DFT results

With hybrid DFT (HSE06), we obtain for AsVO₄ (Cmcm) a computed VBM–CBM gap of 3.0 eV.

With DFT-PBE, we obtain for Zr₂CN (P4/mmm) (uniaxial [001] strain of +3%) a D(E) averaged from about 0.2 eV below to about 0.2 eV above EF of 0.258 states/eV per atom, an average band velocity magnitude at EF of 7.930 10⁵ m/s, an E(ε) − E(0) of 14.46 meV atom⁻¹ and a uniaxial stress (tension positive) of 11.82 GPa.

Calculations on HfW2N3 (P-3m1) with PET-MAD-S 1.6 (machine-learned potential) yield a volume of 11 Å^3/atom.

Calculations on HfSnS2Se2 (P3m1) (at 1 GPa) with GW (G₀W₀@PBE) yield a computed VBM–CBM gap of 1.3 eV.

With PBE+U, we obtain for Zn₃B₂VO₈ (Pmc2₁) a unit cell dimension a of 3.164 Å, a b lattice parameter of 9.530 Å and a unit cell dimension c of 9.408 Å.

Calculations on BaSrTi₂O₆ (Pm) with DFT-PBEsol yield a unit cell dimension a of 3.959 Å, a b lattice parameter of 3.926 Å, a unit cell dimension c of 7.902 Å, a crystallographic density Dx of 5.634 g/cm3, an average nearest-neighbor distance ⟨dNN⟩ of 2.061 Å and a β angle of the conventional unit cell of 90.15 deg.

With DFT-PBE, we obtain for W₃TiS₂Se₆ (Pm) a D(E) averaged from about 0.4 eV below to about 0.4 eV above EF of 0.290 states/eV per atom.

Calculations on AuCu₅Sn₄Bi₂ (Cm) with DFT-PBEsol yield a computed VBM–CBM gap of 0.0 eV.

Calculations on ordered MnSe₀.₅Te₀.₅ (P6̄m2) with DFT-PBE (remark: doubtful) yield a formation energy per atom of -0.3 eV atom⁻¹.

Calculations on Si₂CO₂ (I4̄m2) with PBE+D3(BJ) yield a formation energy per atom of -1.6 eV atom⁻¹.

With DFT-PBE, we obtain for WNbO₄ (Cmmm) (with the lattice vectors of WTiO₄) a D(E) averaged from about 0.2 eV below to about 0.2 eV above EF of 0.533 states/eV per atom.

With PET-OMat-S (machine-learned potential), we obtain for Re3Mn3In2C2 (Pmmm) (remark: not the ground state; without LO-TO splitting) an ω_max(Γ) of 794 cm⁻¹.

Calculations on CaMgF₄ (Cmc2₁) (external pressure of 16 GPa) with HSE06@PBE yield a computed lowest direct band-gap energy E_dir of 9.653 eV.

With DFT-PBE, we obtain for K₂NaCl₃ (I4/mmm) (-3% biaxial strain parallel to (001)) a computed VBM–CBM gap of 5.0 eV.

With HSE06@PBE, we obtain for InB₅N₆ (Cm) a computed VBM–CBM gap of 1.9 eV.

In experiments on GeO2 (P42/mnm), the shear modulus is 150.8 GPa (rutile structure, 298 K, isotropic average), the Young's modulus is 378 GPa (tetragonal), the C11 is 337.2 GPa (single crystal, ultrasonics), the C12 is 188.2 GPa (single crystal, ultrasonics), the C13 is 187.4 GPa (single crystal, ultrasonics) and the C33 is 599.4 GPa (rutile structure, 298 K). With MACE-MPA-0 (machine-learned potential), we obtain for argutite (GeO₂) an isotropic shear modulus μ (Hill approximation) of 129.6 GPa, a VRH Young's modulus of 320.9 GPa, a second-order elastic constant C11 of 275.3 GPa, a second-order elastic constant C12 of 139.2 GPa, a second-order elastic constant C13 of 146.4 GPa and a second-order elastic constant C33 of 474.7 GPa.

Calculations on Mg₃Sb₂P₄ (P4̄3m) (+1.2% biaxial strain parallel to (001)) with MACE-MPA-0 (machine-learned potential) yield a volume of 26 Å^3/atom.

Calculations on In₂Ga₃P₄As (Imm2) (-0.8% biaxial strain parallel to (010)) with revPBE yield an electron effective mass m* of 0.07 m0.

Experiment gives unstrained AlN (P63mc) a volume of 10.43 Å³/atom (diffraction). Calculations on AlN (F4̄3m) (-2% biaxial strain parallel to (111)) with PBE+D3(BJ)-ATM yield a volume of 10 Å^3/atom.

Calculations on BaCaSi4 (P2/m) (+2% uniaxial strain along [010]) with DFT-PBE yield a volume of 24 Å^3/atom.

Calculations on an atomically thin sheet of WMoTe₂S₂ with optB88-vdW yield a D(E) averaged from about 0.2 eV below to about 0.2 eV above EF of 0.334 states/eV per atom.

Calculations on 2H-AgCoO₂ (+2.25% biaxial strain parallel to (0001)) with DFT-PBEsol yield a computed lowest direct band-gap energy E_dir of 0.487 eV.

With HSE06@PBE, we obtain for Bi6Te5Se (P3m1) (remark: doubtful: the gap is so narrow that the bands may be crossed or inverted) a computed VBM–CBM gap of 0.1 eV.

In the lab, unstrained CsI (Pm-3m) shows a density of 4.5 g/cm³ (Na-activated phosphor). With DFT-PBEsol, we obtain for rock-salt CsI (+1.5% biaxial strain parallel to (001)) a crystallographic density Dx of 3.761 g/cm3, an average nearest-neighbor distance ⟨dNN⟩ of 3.810 Å, a shortest Cs nearest-neighbour distance of 3.810 Å, a distance from Cs to its farthest first-shell neighbor of 3.879 Å and an out-of-plane strain ε⊥ for the (001) orientation of -0.308 %.

As measured, unstrained BPO4 (I-4) has a volume of 10.38 Å³/atom (diffraction). With DFT-PBEsol, we obtain for cristobalite-type BPO4 (I-4) (-1.6% biaxial strain in the (001) plane) a volume of 10 Å^3/atom.

With MACE-MPA-0+D3(BJ) (machine-learned potential), we obtain for Mg₂Cd₄Se₃Te₃ (P3m1) (uniaxial [112̄0] strain of -2.4%) a volume of 31 Å^3/atom.

With PBE+D3, we obtain for RbNa3O2 (P6/mmm) (remark: doubtful: it includes the strain energy of another functional's geometry) a formation energy per atom of -1.0 eV atom⁻¹.

With DFT (r2SCAN), we obtain for GeSiO4 (Cc) (+2% biaxial strain in the (100) plane, other dimensions held) an average nearest-neighbor distance ⟨dNN⟩ of 1.633 Å, a shortest O nearest-neighbour distance of 1.601 Å and a distance from O to its farthest first-shell neighbor of 1.743 Å.

Measurements on LaFeO3 (orthorhombic perovskite, Pnma) find a saturation moment per atom of 0.0088 μB (single crystal, in a saturating field, weak ferromagnetic moment of canted antiferromagnet, bulk). Calculations on cubic LaFeO₃ with DFT-PBE yield a net spin moment of 0.6 μB per atom.

With DFT-PBE, we obtain for TiWZn₆ (P4/mmm) a D(E) averaged from about 0.2 eV below to about 0.2 eV above EF of 0.350 states/eV per atom.

In experiments on unstrained Ni6BSi2 (P-62m), the volume is 10.38 Å³/atom (diffraction). With DFT-PBE, we obtain for Ni₆BSi₂ (P6̄2m) (-0.8% biaxial strain parallel to (101̄0)) a volume of 10 Å^3/atom.

In the lab, ZrO2 (phase not stated) shows a band gap of 5.7 eV (approximate). With DFT-PBE, we obtain for rutile-type ZrO₂ a computed VBM–CBM gap of 3.6 eV.